DFT results

Formula, Symmetry, Case, measured, Functional, Result
cubic MgPtNiIn, F-43m, at 6 GPa, -, r2SCAN, lattice constant a 6.218 Å; volumetric mass density 10.85 g/cm³; average nearest-neighbor distance ⟨d_NN⟩ 2.693 Å; shortest In–neighbor distance in the first coordination shell 2.693 Å; maximum distance from In to its first-shell neighbors 2.693 Å; volume change -3.909 %
orthorhombic Y₄Co₃Zn, Pmm2, -1% biaxial strain in the (010) plane, -, PBEsol, lattice constant a 3.924 Å; b-axis length 4.022 Å; unit cell dimension c 10.15 Å; volumetric mass density 6.194 g/cm³; average nearest-neighbor distance ⟨d_NN⟩ 2.594 Å; shortest Y–neighbor distance in the first coordination shell 2.742 Å
monoclinic ordered PtSi₀.₂₅Ge₀.₇₅, Pm, -, -, r2SCAN, "lattice constant a 5.754 Å; b-axis length 3.671 Å; unit cell dimension c 6.101 Å; volumetric mass density 13.22 g/cm³; average nearest-neighbor distance ⟨d_NN⟩ 2.463 Å; ∠(a, c) of the conventional cell 90.19 deg"
tetragonal MoNi₄Pd₂Zn, P-4m2, -, -, r2SCAN, lattice constant a 3.669 Å; unit cell dimension c 7.414 Å; volumetric mass density 10.13 g/cm³; average nearest-neighbor distance ⟨d_NN⟩ 2.578 Å
Ti2Cr2CN3, Cmm2, -, -, r2SCAN, lattice constant a 4.219 Å; b-axis length 4.222 Å; unit cell dimension c 8.378 Å; volumetric mass density 5.648 g/cm³; average nearest-neighbor distance ⟨d_NN⟩ 2.050 Å; shortest Cr–neighbor distance in the first coordination shell 2.008 Å
triclinic C₇H₉NO₂S, P1, +0.75% biaxial strain in the (100) plane, "C7H9NO2S (P1): a = 5.156, b = 8.325, c = 9.858 Å (single crystal, 295 K, single-crystal X-ray diffraction, on the paper's own axes)", r²SCAN+D3(BJ), lattice constant a 4.984 Å; b-axis length 8.231 Å; unit cell dimension c 9.754 Å; volumetric mass density 1.496 g/cm³; average nearest-neighbor distance ⟨d_NN⟩ 1.160 Å; shortest C–neighbor distance in the first coordination shell 1.081 Å
CsGaTe2, Ama2, -, -, HSE06, lattice constant a 6.848 Å; b-axis length 14.05 Å; unit cell dimension c 8.042 Å; volumetric mass density 3.929 g/cm³; average nearest-neighbor distance ⟨d_NN⟩ 2.947 Å
monoclinic HfSnPt₂S₈, P2/m, +2% biaxial strain in the (001) plane, -, r²SCAN+rVV10, lattice constant a 6.362 Å; b-axis length 3.659 Å; unit cell dimension c 10.94 Å; volumetric mass density 6.157 g/cm³; average nearest-neighbor distance ⟨d_NN⟩ 2.484 Å; shortest Hf–neighbor distance in the first coordination shell 2.546 Å
orthorhombic Zr₂CoNi, Amm2, -, -, r2SCAN, lattice constant a 4.042 Å; b-axis length 3.245 Å; unit cell dimension c 9.913 Å; volumetric mass density 7.665 g/cm³; average nearest-neighbor distance ⟨d_NN⟩ 2.639 Å
Cu2HgPbSe2Te2, C2, -1% uniaxial strain along [001], -, r2SCAN, lattice constant a 13.61 Å; b-axis length 6.124 Å; unit cell dimension c 6.036 Å; volumetric mass density 6.976 g/cm³; average nearest-neighbor distance ⟨d_NN⟩ 2.533 Å; shortest Te–neighbor distance in the first coordination shell 2.583 Å
monoclinic CuCoP₂O₇, C2, at 8 GPa, -, PBEsol, lattice constant a 6.385 Å; b-axis length 8.061 Å; unit cell dimension c 4.421 Å; volumetric mass density 4.452 g/cm³; average nearest-neighbor distance ⟨d_NN⟩ 1.606 Å; shortest Co–neighbor distance in the first coordination shell 1.933 Å
bcc Mo, -, -, "a = 3.146 Å (X-ray powder camera), density = 10.21 g/cm³ (bcc, 293 K)", r2SCAN, lattice constant a 3.153 Å; volumetric mass density 10.16 g/cm³; average nearest-neighbor distance ⟨d_NN⟩ 2.731 Å; shortest Mo–neighbor distance in the first coordination shell 2.731 Å; maximum distance from Mo to its first-shell neighbors 2.731 Å
monoclinic Ca₂WSeO₈, P2/c, -, -, HSE06, "lattice constant a 5.167 Å; b-axis length 11.53 Å; unit cell dimension c 5.200 Å; volumetric mass density 5.048 g/cm³; average nearest-neighbor distance ⟨d_NN⟩ 1.835 Å; ∠(a, c) of the conventional cell 90.02 deg"
trigonal SrRhPdO₆, P312, -, -, r2SCAN, lattice constant a 5.181 Å; unit cell dimension c 5.369 Å; volumetric mass density 5.228 g/cm³; average nearest-neighbor distance ⟨d_NN⟩ 2.002 Å
orthorhombic MoP₂, Cmc2₁, +1.6% biaxial strain in the (001) plane, "MoP2 (Cmc21): a = 3.145, b = 11.184, c = 4.984 Å (X-ray powder diffraction, on the paper's own axes)", r2SCAN, lattice constant a 3.213 Å; b-axis length 11.38 Å; unit cell dimension c 4.950 Å; volumetric mass density 5.797 g/cm³; average nearest-neighbor distance ⟨d_NN⟩ 2.277 Å; shortest Mo–neighbor distance in the first coordination shell 2.498 Å
tilasite (CaMgAsO₄F), -, -, "a = 6.691, b = 8.958, c = 7.577 Å (powder X-ray diffraction, on the paper's own axes), density = 3.7 g/cm³ (tilasite)", HSE06, "lattice constant a 6.728 Å; b-axis length 8.962 Å; unit cell dimension c 7.124 Å; volumetric mass density 3.750 g/cm³; average nearest-neighbor distance ⟨d_NN⟩ 1.820 Å; ∠(a, c) of the conventional cell 113.6 deg"